DFT results

According to SevenNet-l3i5 (machine-learned potential), hcp Cu (space group P63/mmc) has a volume of 11.8 Å³/atom. As measured, Cu (Fm-3m) has a volume of 11.83 Å³/atom (diffraction). At the DFT-HSE06 level, cubic boron antimonide shows a computed electronic band gap of 1.31 eV. According to DFT-PBE, Ba6SiGeI4 (space group Fdd2) (remark: doubtful: the gap is so narrow that the bands may be inverted) has a CBM effective mass of 0.42 m_e. At the r2SCAN+D4 level, lanthanum copper oxysulfide (space group P4/nmm) shows a computed electronic band gap of 1.99 eV. In the lab, it shows a band gap of 3.14 eV (tetragonal, direct). According to DFT-r2SCAN, a neutral Se-on-S antisite (site 3 of 3) in Sn4S5Se3 (space group R3m) (24-atom cell) has a mean outward relaxation of the nearest neighbours around the defect of 0.013 Å and a largest displacement magnitude among host-lattice atoms of 0.013 Å. According to DFT-PBEsol, a freestanding sheet of HfSSe (space group P$\bar{3}$m1) (1 monolayer) (remark: doubtful) has an EA of 5.30 eV. At the DFT-r2SCAN level, H$_{\mathrm{i}}^{0}$ in potassium hexafluoroplatinate(IV) (space group P$\bar{3}$) (cell size N$_{atoms}$ = 27) shows a net spin magnetization integrated over the cell of 1 Bohr magnetons and a largest local spin magnetic moment μ$_{spin}$ of 0.688 Bohr magnetons. According to PBE0@PBE, the (010) surface plane of cotunnite-type calcium hydride (space group Pnma) (7.1 Å thick layer) (remark: doubtful: the step to a band edge, which was taken from another method's bands, may not hold here) has a computed electronic band gap of 4.65 eV. At the optB88-vdW level, the (001) surface plane of rocksalt scandium mononitride (space group Fm$\bar{3}$m) (4.5 Å thick layer) shows a computed minimum vertical band gap of 0.550 eV. As measured, bulk ScN (rock-salt, Fm-3m) has a smallest direct gap of 2.1 eV. According to DFT-PBE, GeSi$_{4}$ (space group C2/m) has a formation energy of 0.01 eV/atom. At the DFT-PBE level, V$_{\mathrm{O}}^{0}$ (2-fold site) in CuTaO$_{3}$ (space group Cmcm) (cell size N$_{atoms}$ = 30) shows a mean outward relaxation of the nearest neighbours around the defect of 0.125 Å and a largest displacement magnitude among host-lattice atoms of 0.366 Å. According to DFT-PBEsol, Bi substituting for Nb in Li2NbOsO6 (space group R-3) (1 in 4) has an a-axis length of 5.140 Å, a lattice parameter c of 13.91 Å, a doped-site bond distance d$_{avg}$, averaged over the 6 nearest neighbours of 2.234 Å and an atomic volume change ΔΩ/Ω$_{0}$ of 2.260 %. According to DFT-PBE, WMo$_{2}$ (space group Fmmm) has an a-axis length of 3.171 Å, a unit-cell parameter b of 4.487 Å, a lattice parameter c of 13.44 Å, a D$_{calc}$ of 13.05 g/cm^3, a mean distance to the closest neighbouring atom of 2.742 Å and a minimum interatomic distance of 2.739 Å. At the DFT-r2SCAN level, rhodochrosite (manganese(II) carbonate) shows an a-axis length of 4.775 Å and a lattice parameter c of 15.51 Å. When it is measured, a = 4.777, c = 15.664 Å (rhodochrosite). At the DFT-PBEsol level, the (001) surface plane of alpha-cristobalite silicon dioxide (space group P4$_{1}$2$_{1}$2) (8.8 Å thick layer) shows an EA of 4.45 eV. Measurements on SiO2 (amorphous) find an electron affinity of 0.9 eV (298 K). At the DFT-r2SCAN level, a neutral Sb-on-As antisite in Ga2AsSb (space group P3m1) (36-atom cell, from the pure elements) (remark: doubtful: it includes the strain energy of another functional's geometry) shows an E$_{form}$ of 0.19 eV. At the PET-OMat-S+D3(BJ) (machine-learned potential) level, Fe substituting for Al in In2AlGaAs3Sb (space group Pm) (1 in 4) shows a substitutional energy of 1.75 eV. According to DFT-PBEsol, the (100) surface of LiIr3 (space group Imm2) (4.0 Å film) has a work function of 4.54 eV. At the HSE06@PBE level, the (001) surface plane of InGaAlN$_{3}$ (space group P2$_{1}$) (14.6 Å thick layer) shows a computed minimum vertical band gap of 2.947 eV. At the r2SCAN+rVV10 level, a freestanding sheet of GeCr$_{2}$SiTe$_{6}$ (space group R3) (2-layer) shows a largest local spin magnetic moment μ$_{spin}$ of 3.137 Bohr magnetons. At the DFT-PBEsol level, hexagonal InGaO3 (space group P63/mmc) shows a formation energy of -1.82 eV/atom. At the DFT-PBE level, the (110) surface of FeNiZnSn (space group P4mm) (4.3 Å film) shows a mean distance to the closest neighbouring atom of 2.484 Å, a vertical distance between the film's topmost and bottommost nuclei of 3.247 Å and a minimum interatomic distance of 2.440 Å. According to DFT-PBE, the (001) surface plane of rutile tungsten dioxide (space group P4$_{2}$/mnm) (6.7 Å thick layer) (remark: doubtful) has a N(E) within ~0.2 eV of E$_{F}$ of 0.151 states/eV per atom. According to vdW-DF-C09, FeVS2Te2 (space group Cm) has a magnetic moment per atom of 0.13 Bohr magnetons per atom. At the rVV10 level, CsCl-type ScRh shows a volume of 17.0 Å³/atom. As measured, it has a volume of 16.45 Å³/atom (diffraction). According to DFT-PBEsol, a neutral Ca vacancy in CaAl2CGe (space group P3m1) (30-atom cell, from the pure elements) (remark: doubtful: it includes the strain energy of another functional's geometry) has an E$_{form}$ of 2.65 eV. According to HSE06@PBE, V$_{\mathrm{O}}^{0}$ (site 3 of 9) in lanthanum yttrium oxide (space group P3m1) (cell size N$_{atoms}$ = 45) has a computed largest spacing between adjacent energy levels near the Fermi level of 3.789 eV and a computed gap between the highest occupied and lowest unoccupied levels of 1.404 eV. At the DFT-PBEsol level, Hg$_{\mathrm{B}}$ in boron thiophosphate (space group I$\bar{4}$) (sublattice concentration 1/5) shows a substitutional energy of 2.25 eV. At the PBE+D3(BJ) level, a neutral N vacancy (site 3 of 8) in SiGe5N8 (space group Pm) (28-atom cell) (remark: doubtful) shows a computed largest spacing between adjacent energy levels near the Fermi level of 0.526 eV. According to DFT-r2SCAN, the (100) surface of Cr2Tl (space group I4/mmm) (6.1 Å film) (remark: doubtful) has a N(E) within ~0.2 eV of E$_{F}$ of 0.689 states/eV per atom. At the BLYP level, half-Heusler LiZnAs (space group F-43m) shows a compression modulus of 46 GPa. At the revPBE level, V$_{\mathrm{Al}}^{0}$ in TaAl (space group R$\bar{3}$m) (in the tantalum-rich limit, using a cell of 32 atoms) (remark: doubtful: it includes the strain energy of another functional's geometry) shows an E$_{form}$ of 2.45 eV.